Task: estimate the B3LYP result for Y3Ga5O12 garnet.
Answer: unit-cell parameter a 12.385 Å
Experimentally, Y3Ga5O12 (Ia-3d) has a = 12.277 Å (cubic).

Q: What does MS2 give for CaBi2 in Cmcm?
A: The longitudinal wave velocity v_l is 2.93 km s⁻¹, the transverse speed of sound is 1.60 km s⁻¹ and the Debye temperature (Θ_D) is 170 K.
In the lab, it shows a Debye temperature of 157 K (orthorhombic ZrSi2 type, single crystal, calorimetric, low-temperature specific heat in 500 Oe).

Q: What does r2SCAN give for CsCl-type cesium bromide in Pm-3m?
A: The formation energy is -2.0 eV atom⁻¹.
Experimentally, it has a formation enthalpy of -97.7 kcal/mol (298 K).

Task: estimate the MS2 result for C15 RbBi2.
Answer: unit-cell parameter a 9.494 Å
As measured, it has a = 9.609 Å (C15).

Q: What does BEEF-vdW give for tetragonal rubidium dihydrogen phosphate?
A: The unit-cell parameter a is 7.686 Å and the lattice parameter c is 7.479 Å.
Measurements on it find a = 7.606, c = 7.301 Å (KDP type, 298 K).

Q: What does r2SCANh give for wurtzite-stannite copper cadmium germanium sulfide (at the r²SCAN equilibrium geometry)?
A: The calculated bandgap is 1.5 eV.
As measured, it has a band gap of 2.04 eV (powder, external quantum efficiency edge).

Q: What does HSE06 give for cubic perovskite potassium manganese fluoride in Pm-3m?
A: The calculated bandgap is 5.1 eV.

Task: estimate the r2SCAN+U result for green phase BaTm2CuO5.
Answer: unit-cell parameter a 12.016 Å, lattice parameter b 5.597 Å and lattice parameter c 7.042 Å
In the lab, it shows a = 12.101, b = 5.628, c = 7.079 Å (diffraction, on the paper's own axes).

Q: What does r2SCANh give for Cr (chromium) in Im-3m?
A: The calculated bandgap is 0.0 eV.
In experiments on it, the band gap is 0 eV (a metal, no gap).

Task: estimate the G0W0 and the Wannier-Mott model, for the lowest exciton, which may be dark or indirect result for CaZnOS (calcium zinc oxysulfide) in P63mc (at the r²SCAN equilibrium geometry) (remark: with the binding by the Wannier–Mott model).
Answer: calculated optical bandgap 4.43 eV
As measured, CaZnOS (P63mc) has a band gap of 4.27 eV (powder, diffuse reflectance).

Q: What does r2SCAN+rVV10 give for beryl (Be3Al2Si6O18)?
A: The cohesion energy is 6.53 eV atom⁻¹.

Task: estimate the vdW-DF-cx result for NaI (sodium iodide) in Fm-3m.
Answer: bulk modulus 16 GPa
As measured, it has a bulk modulus of 14.5 GPa.

Task: estimate the LAK result for cubic scandium fluoride.
Answer: C33 273 GPa, C44 18.9 GPa and C66 18.9 GPa

Q: What does HSE06+D3 give for GaBr3 (gallium tribromide) in P21/c?
A: The calculated bandgap is 4.5 eV.

Task: estimate the r2SCAN result for γ-indium monoselenide in R3m.
Answer: cell volume per atom 31 Å3/atom

Q: What does PBEsol give for Mn3Sn in P63/mmc?
A: The unit-cell parameter a is 5.362 Å and the lattice parameter c is 4.267 Å.
Experimentally, it has a = 5.67, c = 4.53 Å (diffraction).

Task: estimate the HSE06+D3 result for skutterudite LaRu4P12.
Answer: C33 357 GPa, C44 123 GPa and C66 123 GPa

Task: estimate the revPBE+D3 result for ZnCr2O4 (zinc chromite) in Fd-3m (remark: the highest polar mode's).
Answer: zone-center TO phonon frequency 594 cm-1

Q: What does RPBE give for double perovskite barium zinc tungstate?
A: The calculated E_g^dir is 3.10 eV.

Q: What does BLYP give for Ba8Sn4S15 in Pca21 (remark: it relaxed far from the starting structure)?
A: The formation energy is -1.5 eV atom⁻¹.

Task: estimate the revPBE+D3 result for geikielite (MgTiO3) in R-3.
Answer: ε_inf 4.69

Q: What does HSEsol give for KTP-type rubidium titanyl phosphate?
A: The bulk modulus is 94 GPa.

Q: What does PBEsol give for orthorhombic yttrium barium copper oxide?
A: The longitudinal wave velocity v_l is 5.72 km s⁻¹, the transverse speed of sound is 3.08 km s⁻¹ and the Debye temperature (Θ_D) is 433 K.
Experiment gives it a longitudinal speed of sound of 4.2 km/s (ceramic, 300 K), a transverse speed of sound of 2.6 km/s (ceramic, 300 K) and a Debye temperature of 371 K (Y-123, calorimetric, sample with double transition, fit for T^2 = 0.16-36 K2, low-temperature specific heat).

Q: What does PBE give for Ba4Ga4SnSe12 in P-421c?
A: The unit-cell parameter a is 13.932 Å and the lattice parameter c is 6.551 Å.
When it is measured, a = 13.607, c = 6.51 Å (153 K, diffraction).